DFT results

Formula & Symmetry & Method & Net magnetic moment [μB per atom] & observed \\
\hline
GaYRa$_2$Te$_5$ & P-1 & DFT (r2SCAN) & 0.0 & - \\
Ge$_5$As$_2$Te$_8$ & P-3m1 & r2SCAN+rVV10 & 0.0 & - \\
Y3Al3Si2B & P-62m & DFT (r2SCAN) & 0.0 & - \\
Ca$_2$BaCl$_6$ & C2/c & r2SCAN+rVV10 & 0.0 & - \\
LiB$_6$C & Amm2 & DFT-PBE & 0.0 & - \\
Tl4Ca3O9 & C2/m & hybrid DFT (HSE06) & 0.0 & - \\
Ge2SiO6 & C2 & DFT (r2SCAN) & 0.0 & - \\
Sc2TaCu2P4 & P-3m1 & DFT (r2SCAN) & 0.0 & - \\
Hg$_2$Te$_2$O$_7$ & Imm2 & r2SCANh & 0.0 & - \\
filled skutterudite Pt$_4$ThGe$_{12}$ & - & DFT-PBE & 0.0 & - \\
AuBi$_2$O$_2$I$_3$ & Cmme & r2SCAN+rVV10 & 0.0 & - \\
AlFe$_4$Sc$_3$Ge & I2$_1$2$_1$2$_1$ & DFT (r2SCAN) & 0.8 & - \\
Sc$_2$MgPbO$_5$ & Cmcm & DFT (r2SCAN) & 0.0 & - \\
Bi$_4$Ni$_2$Mg & Fmmm & r2SCAN+rVV10 & 0.0 & - \\
Heusler MnCo$_2$Si & Fm-3m & DFT (r2SCAN) & 1.2 & saturation moment per atom = 1.248 μB (L2_1 full Heusler, 100 K, SQUID magnetometry) \\
ScPO$_4$ & I4$_1$/a & DFT (r2SCAN) & 0.0 & - \\